First-principles data

## Cu2MgHfSe4 [P-3m1]
revPBE results
remark: doubtful: it includes the strain energy of another functional's geometry
formation energy per atom: -0.54 eV per atom

## stishovite (silica) [P4_2/mnm]
DFT-PBEsol results
D_calc: 4.180 g cm⁻³
mean distance to the closest neighbouring atom: 1.774 angstrom
a: 4.210 angstrom
c: 2.693 angstrom
average of the 6 shortest interatomic distances from the Si site: 1.790 angstrom
lab value: density 4.29 g/cm³ (stishovite (rutile structure), 298 K), a = 4.177, c = 2.666 Å (diffraction)

## orthorhombic BiIn7Au4 [Amm2], +2.4% biaxial strain in the (100) plane
DFT-PBEsol results
computed bandgap: 0.00 eV

## Sr2PdO3 [Immm], +1.5% biaxial strain in the (100) plane
DFT-r2SCAN results
computed direct band gap: 0.718 eV

## YIn4N5 [I4/mmm], on the lattice of YSc4N5
PET-OMat-S (machine-learned potential) results
remark: without LO-TO splitting
ω_max(Γ): 588 1/cm

## trigonal ordered CdS0.75Se0.25 [P3m1], at 2 GPa
DFT (LDA) results
average volume per atom: 24.4 Å³ per atom

## cubic Ni2MnSi [Fm-3m]
optB86b-vdW results
electronic density of states near the Fermi level (within about 0.2 eV): 0.696 states/eV per atom
⟨v_F⟩: 3.848 10⁵ m/s
spin polarization near E_F: -29.97 %
largest on-site spin moment: 3.213 μ_B

## cubic tellurium [Pm-3m]
DFT-PBE results
remark: doubtful
energy difference ΔE with respect to the C2/m phase: -0.52 meV per atom

## In2GaAlAs4 [R3m], -0.75% uniaxial strain along [0001]
DFT (LDA) results
a: 4.133 angstrom
c: 40.16 angstrom
D_calc: 5.250 g cm⁻³
mean distance to the closest neighbouring atom: 2.488 angstrom
minimum distance from Al to its nearest neighbors: 2.440 angstrom
longest Al–neighbour distance in the first coordination sphere: 2.492 angstrom

## monoclinic Fe2Mn [C2/m]
MACE-MPA-0 (machine-learned potential) results
bulk modulus B_0: 128 GPa

## monoclinic Ga3AlN2AsP [Cm]
DFT-PBE results
electronic density of states near the Fermi level (within about 0.2 eV): 0.024 states/eV per atom

## tetragonal InHF2 [P4/mmm], +3% biaxial strain in the (001) plane
DFT-PBE results
lowest zone-center optical phonon frequency (negative if imaginary): 101.5 1/cm
ε_∞ (isotropic average): 2.871